Calculated properties

When layered LiCoO2 (-3% (10-10) biaxial strain) is calculated with PET-OMAD-S+D3(BJ) (machine-learned potential), the volume is 7.3 Å³ per atom. Measurements on unstrained LiCoO2 (R-3m) find a volume of 8.04 Å³/atom (298 K, diffraction).